At the GGA-PBEsol level, Ba2TiSnO6 (P4/mmm) (+1% (001) biaxial strain) shows a volume per atom of 14 Å³/atom. According to GGA-PBE, Ga6AlN2As5 (Cm) has a mass per unit volume of 5.125 g/cm³, an average nearest-neighbor distance of 2.215 Å, an a-axis length of 16.46 Å, a b of 3.853 Å, a cell parameter along the c axis of 9.271 Å and an angle β between the conventional lattice vectors a and c of 110.8 deg. At the GGA-PBE level, GaAlO3 (R3) (+3% (0001) biaxial strain) shows a theoretical lowest direct band-gap energy E_dir of 3.456 eV. In the lab, GaAlO3 (alloy, R-3c) shows a band gap of 6.45 eV (film, XPS energy-loss onset). At the r²SCAN level, WSeTe (Pm) (under biaxial strain of +2% in the (001) plane, other dimensions fixed) shows a density of states within about 0.4 eV of the Fermi energy of 0.264 states/eV per atom. According to GW (G₀W₀@PBE), cubic SrTiO3 (Pm-3m) (+1.5% uniaxial strain along [111]) has a theoretical bandgap energy of 3.1 eV. Experiment gives unstrained SrTiO3 (perovskite, Pm-3m) a band gap of 3.3 eV. According to GGA-PBE, Ga2AlAs3 (P6_3mc) has a volume per atom of 24 Å³/atom. According to r²SCAN, a sheet of SnO2 has a lowest optical phonon frequency at Γ (imaginary shown as negative) of 412.9 cm⁻¹. At the PBE+D3(BJ) level, ZnGeAs2 (R3m) shows a volume per atom of 23 Å³/atom. In the lab, ZnGeAs2 (I-42d) shows a volume of 22.40 Å³/atom (diffraction). According to LDA, TaGeSi (I4mm) (cell parameters taken from WGeSi) has a DOS(EF) of 0.259 states/eV per atom and a mean Fermi velocity ⟨vF⟩ of 8.262 10⁵ m/s. According to LDA, NaAsF4 (R-3m) has a hole eff. mass (directional harmonic avg.) of 3.514 m0, a Voigt–Reuss–Hill shear modulus of 28.50 GPa, an isotropic Young's modulus in the Voigt–Reuss–Hill (VRH) scheme of 75.87 GPa, a stiffness matrix element C11 of 129.2 GPa and a stiffness matrix element C12 of 76.71 GPa. According to PET-MAD-S 1.6 (machine-learned potential), TiSiC2 (P3m1) has a volume per atom of 12 Å³/atom. At the GGA-PBEsol level, Ga4AlPAs4 (Cm) (+1.5% (001) biaxial strain) shows a maximum first-shell bond length around aluminum of 2.469 Å and a lattice strain perpendicular to the (001) planes of -1.098 %. According to LDA, Ti2VCN2 (Imm2) (remark: doubtful: it includes the strain energy of another functional's geometry) has a formation energy from the elements of -1.5 eV/atom. At the SevenNet-l3i5+D3(BJ) (machine-learned potential) level, rhombohedral BaTiO3 (R3m) shows an energy per atom referenced to the Amm2 structure of -0.30 meV/atom. According to rSCAN, BeCu4O6 (R-3m) (remark: doubtful) has a density of states within about 0.4 eV of the Fermi energy of 0.534 states/eV per atom and a largest atomic spin magnetic moment of 0.000 μB. According to PET-OMat-S (machine-learned potential), Hf2W2C3 (R-3m) has a bulk modulus of 237 GPa. At the PET-OMat-S (machine-learned potential) level, FePtNi (P3m1) shows a bulk modulus of 194 GPa. According to GGA-PBE, Ruddlesden-Popper Ba3Zr2S7 (I4/mmm) (-1.6% (001) biaxial strain) has an electron effective mass of 0.24 m0. At the r²SCAN level, LaSnPb2 (P4/mmm) shows a stiffness matrix element C33 of 73.16 GPa, a stiffness matrix element C44 of 29.25 GPa, a Poisson's ratio νH in the Hill approximation of 0.312, a polycrystalline longitudinal sound velocity of 2.999 km s⁻¹, a S-wave velocity of the polycrystalline material of 1.567 km s⁻¹ and a Debye temperature derived from elastic moduli of 169.1 K. At the r²SCAN level, Hf3ZrC2N2 (I4/mmm) (-1.5% biaxial strain in the (001) plane) shows a density of states within about 0.2 eV of the Fermi energy of 0.206 states/eV per atom, a strain-induced change in total energy of 11.68 meV/atom and an average in-plane stress (tensile positive) of -10.45 GPa. According to GGA-PBEsol, Bi (P4/nmm) (at 0.5 GPa) has an a-axis length of 4.519 Å, a cell parameter along the c axis of 3.225 Å, a mass per unit volume of 10.54 g/cm³, an average nearest-neighbor distance of 3.214 Å, a min. Bi–1NN distance of 3.214 Å and a maximum first-shell bond length around bismuth of 3.225 Å. In experiments on Bi (rhombohedral, R-3m) at ambient pressure, the density is 9.8 g/cm³ (298 K). At the HSE level, cinnabar-type HgSe (P3_221) (cell parameters taken from HgS) shows a theoretical lowest direct band-gap energy E_dir of 1.093 eV. In the lab, unstrained HgSe (F-43m) shows a band gap of 0.0 eV (zero-gap material). According to PET-MAD-S 1.6 (machine-learned potential), In2AlAs2Sb (P3m1) has a lowest optical phonon frequency at Γ (imaginary shown as negative) of 36.09 cm⁻¹. At the SevenNet-0 (machine-learned potential) level, RuNi (R-3m) (+2% (0001) biaxial strain) shows a volume per atom of 13 Å³/atom. According to rVV10, VAsCl (Amm2) (-1.5% (100) biaxial strain) has a theoretical bandgap energy of 0.0 eV. According to rev-vdW-DF2, α-PbO (P4/nmm) (under biaxial strain of -1.5% in the (001) plane, other dimensions fixed) (remark: without LO-TO splitting) has an ω_max(Γ) of 419 cm⁻¹. According to PBE+D3(BJ), CeOSe (F-43m) (remark: doubtful) has an electron effective mass of 3.18 m0. According to optB88-vdW, VFe6Co5 (Cmmm) (remark: doubtful: it includes the strain energy of another functional's geometry) has a formation energy from the elements of 0.0 eV/atom. According to r²SCAN, TiCo2Be (Fm-3m) (+2.25% (110) biaxial strain) (remark: doubtful) has a density of states within about 0.2 eV of the Fermi energy of 0.127 states/eV per atom. At the GGA-PBEsol level, zircon-type ScPO4 (I4_1/amd) (+1.5% [110] uniaxial strain) shows an a-axis length of 6.607 Å, a cell parameter along the c axis of 5.776 Å, a mass per unit volume of 3.687 g/cm³, an average nearest-neighbor distance of 1.648 Å, a min. Sc–1NN distance of 2.161 Å and a maximum first-shell bond length around scandium of 2.247 Å. Experimentally, unstrained ScPO4 (tetragonal, I41/amd) has a = 6.578, c = 5.79 Å and a density of 3.7 g/cm³. At the GW (G₀W₀@PBE) level, YTaO4 (I-4m2) shows a theoretical bandgap energy of 4.2 eV. Experiment gives YTaO4 (phase not stated) an optical gap of 5.0 eV (luminescence excitation spectrum). According to vdW-DF-cx, Ca2Si2Se3Te3 (Cm) (cell parameters taken from Ca2Ge2Se3Te3) has a density of states within about 0.2 eV of the Fermi energy of 0.235 states/eV per atom.